Simulation summary

formula & symmetry & system & experiment & method & work function Φ [eV] \\
\hline
hexagonal Sc$_4$P$_3$Te & P6$_3$/mmc, hexagonal & (0001) face & - & r²SCAN & 4.69 \\
Dy3Sb2Te & Immm & (010) surface & - & r²SCAN+rVV10 & 3.30 \\
AgCo₃N (310) & Pm3̄m, No. 221 & - & - & r²SCAN & 4.47 \\
orthorhombic Hf$_4$GaC$_2$ & Cmcm, orthorhombic & (023) face & - & r²SCAN & 3.65 \\
1T-PtTe$_2$ & - & (0001) face & PtTe2 (1T, P-3m1): work function 4.65 eV (single crystal, (001) face, ultraviolet photoelectron spectroscopy) & r²SCAN+D4 & 4.44 \\
orthorhombic TmPt$_3$Si$_2$ & Imma, orthorhombic & (101) face & - & r²SCAN & 4.45 \\
dhcp La & - & (20-23) face & La (P63/mmc): work function 3.4 eV (polycrystal, preferred literature value) & r²SCAN+rVV10 & 3.04 \\
tetragonal Nb$_4$CuSi & P4/mcc, tetragonal & (201) face & - & r²SCAN & 3.90 \\
monoclinic Sr$_3$CuZn$_3$ & C2/m, monoclinic & (20-1) face & - & r²SCAN & 2.36 \\
AuRuTe4 & P2/m & (001) surface & - & r²SCAN & 5.10 \\
tetragonal Y$_2$MgCu$_2$ & P4/mbm, tetragonal & (111) face & - & r²SCAN & 3.34 \\
tetragonal Ho$_2$Cu$_2$Zn & P4/mbm, tetragonal & (310) face & - & r²SCAN & 3.70 \\
monoclinic Hf$_3$C$_2$O & C2/m, monoclinic & (10-2) face & - & r²SCAN & 2.51 \\
tetragonal Th$_2$Cu$_2$Sn & P4/mbm, tetragonal & (201) face & - & r²SCAN & 3.39 \\
tetragonal Zr$_4$TaAl$_3$ & I4/mcm, tetragonal & (101) face & - & r²SCAN & 3.69 \\
tetragonal CaSc$_5$Pd$_6$ & P4/mmm, tetragonal & (001) face & - & r²SCAN & 2.22 \\
cubic TaNb$_6$In & Pm-3, cubic & (312) face & - & r²SCAN & 3.86 \\
hexagonal Tb$_6$FeBi$_2$ & P-62m, hexagonal & (10-10) face & - & r²SCAN & 3.12 \\
monoclinic La$_2$IrGa & P2$_1$/m, monoclinic & (100) face & - & r²SCAN+rVV10 & 3.17 \\
tetragonal LiCu$_7$P$_8$N$_{16}$ & I-4, tetragonal & (100) face & - & r²SCAN & 5.33 \\
orthorhombic TmAlSi & Cmcm, orthorhombic & (130) face & - & r²SCAN & 4.02 \\
Ni3Cu4Zn & P4/mmm & (201) surface, no spin & - & r²SCAN & 4.94 \\
hexagonal ThRu$_3$B$_2$ & P6/mmm, hexagonal & (11-22) face & - & r²SCAN & 3.73 \\
cubic Ta$_2$VOs & Fm-3m, cubic & (111) face & - & r²SCAN & 3.71 \\